First-principles data

Q: What does vdW-DF-C09 give for LaTi2ScO6 (No. 8)?
A: The average volume per atom is 11.9 Å³ per atom.

Q: What does DFT (PBEsol) give for As (No. 221)?
A: The average volume per atom is 19.5 Å³ per atom.
Experimentally, As (R-3m) has a volume of 21.53 Å³/atom (diffraction).

Q: What does Stillinger-Weber (force field) give for 8H-ZnS?
A: The average volume per atom is 19.8 Å³ per atom.
Measurements on it find a volume of 19.71 Å³/atom (8-layer polytype, diffraction).

Q: What does r2SCAN meta-GGA give for SrZn2Sb2 (No. 164)?
A: The average volume per atom is 27.3 Å³ per atom.
In the lab, it shows a volume of 27.06 Å³/atom (diffraction).

Task: estimate the r2SCAN meta-GGA result for YSc2N3 (I4/mmm).
Answer: average volume per atom 12.6 Å³ per atom

Q: What does BLYP give for LaAgO2 (No. 194) (at 20 GPa)?
A: The average volume per atom is 17.4 Å³ per atom.

Q: What does r2SCAN+rVV10 give for In2Sc4N3Sb3 (P3m1)?
A: The average volume per atom is 21.4 Å³ per atom.

Q: What does PBE+D3 give for Zn3GeO4 (No. 8) (at 8 GPa)?
A: The average volume per atom is 12.0 Å³ per atom.

Q: What does DFT (PBEsol) give for BiFeO3 (Pm-3m)?
A: The average volume per atom is 10.9 Å³ per atom.
In the lab, BiFeO3 (R3c) shows a volume of 12.40 Å³/atom (10 K, diffraction).

Task: estimate the DFT (PBE) result for TaWN2 (No. 156) (+2% uniaxial strain along [0001]).
Answer: average volume per atom 12.6 Å³ per atom

Q: What does DFT-LDA give for Cs2Mg3N2S (No. 191)?
A: The average volume per atom is 30.2 Å³ per atom.

Task: estimate the PET-MAD-S 1.6 (machine-learned potential) result for InSb.
Answer: average volume per atom 35.0 Å³ per atom
Experimentally, it has a volume of 33.98 Å³/atom (diffraction).

Task: estimate the PET-OMAD-S+D3(BJ) (machine-learned potential) result for ordered In0.75Al0.25P (No. 25).
Answer: average volume per atom 23.4 Å³ per atom

Q: What does DFT (PBEsol) give for B2 RuAl?
A: The average volume per atom is 13.3 Å³ per atom.
When it is measured, the volume is 13.39 Å³/atom (diffraction).

Task: estimate the SevenNet-l3i5 (machine-learned potential) result for Pd5NiGe3 (No. 38) (-1.6% biaxial strain in the (001) plane).
Answer: average volume per atom 14.8 Å³ per atom

Task: estimate the r2SCAN+D3(BJ) result for ordered Hf0.5Zr0.25Ti0.25O2 (No. 160).
Answer: average volume per atom 10.4 Å³ per atom

Q: What does DFT (PBE) give for CrNb3N4 (No. 166)?
A: The average volume per atom is 10.3 Å³ per atom.

Q: What does DFT-LDA give for RhNi2AgAl4 (No. 123)?
A: The average volume per atom is 12.8 Å³ per atom.

Q: What does WC give for NaCd (No. 59) (-2.4% uniaxial strain along [100])?
A: The average volume per atom is 23.5 Å³ per atom.

Task: estimate the DFT (PBEsol) result for rock-salt LaS.
Answer: average volume per atom 24.5 Å³ per atom
In experiments on it, the volume is 24.24 Å³/atom (diffraction).

Task: estimate the PET-MAD-S 1.6 (machine-learned potential) result for GeSi2C2 (No. 160) (+0.8% biaxial strain in the (0001) plane).
Answer: average volume per atom 12.6 Å³ per atom

Q: What does rigid-ion Morse (force field) give for cubic BaTiO3 (No. 221) (+2.4% biaxial strain in the (001) plane)?
A: The average volume per atom is 13.1 Å³ per atom.
Measurements on unstrained BaTiO3 (Pm-3m) find a volume of 13.61 Å³/atom (diffraction).

Q: What does DFT (PBE) give for HfTa3O8 (P4/mmm)?
A: The average volume per atom is 10.6 Å³ per atom.

Task: estimate the PBE+D3(BJ) result for Hf3ZrSe8 (C2/m) (-1.6% biaxial strain in the (100) plane).
Answer: average volume per atom 23.6 Å³ per atom